Calculated properties

crystal  symmetry  system  measured  theory  remark  result
Ta₂HfW₂C₅  #12  -  -  DFT (PBEsol)  -  volume 10.9 Å³/atom
ordered GaP₀.₅As₀.₅  #156  ordered P3m1 structure with 33% unlike-atom pairs  -  DFT-LDA  -  heat of formation -0.34 eV per atom
AgAl  #187  -  -  PW91  -  DOS within ~0.2 eV of EF 0.259 states/eV per atom; average Fermi velocity 10.22 10⁵ m/s
AlSb (aluminum antimonide)  #166  under 8 GPa pressure  -  r2SCAN meta-GGA  -  lowest zone-center optical phonon frequency (negative if imaginary) 80.88 1/cm
Bi₃Sb  #8  [100] axis strained uniaxially by +1.5%  -  MACE-MPA-0 (machine-learned potential)  -  volume 36.1 Å³/atom
WTiSSe₃  #156  under biaxial strain of -3% in the (0001) plane  -  GFN1-xTB (tight binding)  -  volume 17.4 Å³/atom
B₂NP  #160  -  -  PET-MAD-S 1.6 (machine-learned potential)  -  volume 8.8 Å³/atom
GaAlAsSb  R3m  +1.6% biaxial strain in the (0001) plane  -  DFT (PBEsol)  -  a-axis lattice constant 4.256 Å; c 20.35 Å; crystallographic density Dx 4.579 g/cm3; mean NN distance 2.530 Å; shortest bond length from Ga to its first coordination sphere 2.563 Å; longest Ga bond length in the first coordination shell 2.648 Å
TiPBr  -  sheet, -1.5% uniaxial strain in its plane, at right angles to a shortest lattice vector  -  optB88-vdW  -  computed bandgap 0.00 eV
ZrTe₂ (zirconium ditelluride)  #64  -  ZrTe2 (P-3m1): formation enthalpy = -1.016 eV/atom (powder, 298.15 K, fluorine combustion calorimetry)  r2SCAN meta-GGA  doubtful: it includes the strain energy of another functional's geometry  heat of formation -1.06 eV per atom
Heusler Co2MnGa  Fm-3m  -  a = 5.767 Å  DFT (PBEsol)  -  a-axis lattice constant 5.633 Å; crystallographic density Dx 9.011 g/cm3; mean NN distance 2.439 Å; shortest bond length from Co to its first coordination sphere 2.439 Å; longest Co bond length in the first coordination shell 2.439 Å
schuetteite (Hg₃SO₆)  #152  under biaxial strain of +2.4% in the (0001) plane  -  r2SCAN+D3(BJ)  -  average electron effective mass 0.29 m_e
MoFe  #65  -  -  DFT (PBEsol)  -  magnetic moment 0.00 μB per atom
rhombohedral Sb  R-3m  +0.5% uniaxial strain along [11-20]  -  DFT-LDA  doubtful  DOS within ~0.2 eV of EF 0.061 states/eV per atom
Zr₄Al₂CN  #149  -  -  WC  doubtful: it includes the strain energy of another functional's geometry  relative energy vs. P-3m1 ordering -17.83 meV atom⁻¹
Ti₅Al₂C₃ MAX phase  -  under biaxial strain of +1% in the (10-10) plane  -  r2SCAN meta-GGA  -  DOS within ~0.2 eV of EF 0.311 states/eV per atom